{"compound": "rhombohedral CS14", "space_group": "R-3m", "method": "HSE06+D3", "V/N [Å³/atom]": 27.9, "measured": "volume = 25.30 Å³/atom (diffraction)"}